LDA predicts that NbAs2 (C2/m, No. 12) (remark: doubtful: it includes the strain energy of another functional's geometry) has a heat of formation of -0.58 eV atom⁻¹. r²SCAN+rVV10 gives ordered Hf0.5Ti0.5PdNiAl (Pmn21, No. 31) (superlattice with 2/2 periodicity) (remark: doubtful: it includes the strain energy of another functional's geometry) a heat of formation of -0.69 eV atom⁻¹. r²SCAN predicts that TaScN2 (R3m, No. 160) has a heat of formation of -1.77 eV atom⁻¹. PBEsol predicts that ordered NbIrSi0.5Ge0.5 (P-6m2, No. 187) has a heat of formation of -0.69 eV atom⁻¹. r²SCAN gives CuRuAl2 (P4/mmm) (3 + 3 superlattice) a heat of formation of -0.51 eV atom⁻¹. HSE06 gives YSiGe (P6/mmm, No. 191) (superlattice with 4/4 periodicity) a heat of formation of -0.50 eV atom⁻¹. PBEsol predicts that Pd3Nb (Pmmn, No. 59) has a heat of formation of -0.47 eV atom⁻¹. HSE06+D3(BJ) gives NbSeSH (P3m1, No. 156) (superlattice with 3/3 periodicity) a heat of formation of -0.98 eV atom⁻¹. LDA predicts that Al2CuLiSe2S2 (C2, No. 5) (superlattice with 1/1 periodicity) (remark: doubtful: it includes the strain energy of another functional's geometry) has a heat of formation of -1.00 eV atom⁻¹. MACE-MPA-0 (machine-learned potential) predicts that ordered Co3Al0.5Ga0.5 (P4/mmm, No. 123) (superlattice with 1/1 periodicity) has a heat of formation of -0.15 eV atom⁻¹. PBEsol gives Ca2Ni3CuSiGe (P3m1) (1 + 1 superlattice) a heat of formation of -0.46 eV atom⁻¹. r²SCAN gives FeLaO3 (Pm-3m, No. 221) (remark: doubtful: it includes the strain energy of another functional's geometry) a heat of formation of -2.61 eV atom⁻¹. In the lab, FeLaO3 (Pnma) shows a formation enthalpy of -1374 kJ/mol (298 K). MACE-MPA-0 (machine-learned potential) predicts that AgCuY2O4 (P-3m1, No. 164) (superlattice with 2/2 periodicity) has a heat of formation of -2.46 eV atom⁻¹. r²SCAN+D3(BJ) predicts that ordered MgAgAs0.5P0.5 (P4mm, No. 99) (superlattice with 3/3 periodicity) has a heat of formation of -0.35 eV atom⁻¹. HSE06 gives Ti3Al (P63/mmc) (remark: doubtful: it includes the strain energy of another functional's geometry) a heat of formation of -0.30 eV atom⁻¹. Experimentally, it has a formation enthalpy of -100 kJ/mol, or -0.26 eV/atom. r²SCAN gives ordered KAl0.5In0.5Sb (P2/m, No. 10) (superlattice with 2/2 periodicity) a heat of formation of -0.46 eV atom⁻¹. SevenNet-l3i5 (machine-learned potential) gives GaMnLa (P4/nmm, No. 129) a heat of formation of -0.23 eV atom⁻¹. MS-B86bl gives SrHg4As2 (R-3m, No. 166) (remark: doubtful: it includes the strain energy of another functional's geometry) a heat of formation of -0.22 eV atom⁻¹. r²SCAN predicts that ordered Hg0.5Cd0.5S0.5Te0.5 (R3m, No. 160) has a heat of formation of -0.36 eV atom⁻¹. rMS-RPBEl gives FeVMnSi (I-4m2, No. 119) (superlattice with 3/3 periodicity) (remark: doubtful: it includes the strain energy of another functional's geometry) a heat of formation of -0.27 eV atom⁻¹. r²SCAN gives MgAs2 (I4122, No. 98) a heat of formation of -0.43 eV atom⁻¹. MACE-MPA-0 (machine-learned potential) gives YPdAsP (P4/nmm) a heat of formation of -0.98 eV atom⁻¹. PBEsol predicts that WHfSi (Pnma, No. 62) has a heat of formation of -0.67 eV atom⁻¹. r²SCAN gives NiAs-type AlP (P63/mmc) a heat of formation of -0.44 eV atom⁻¹. Experimentally, AlP (F-43m) has a formation enthalpy of -39.8 kcal/mol (298 K).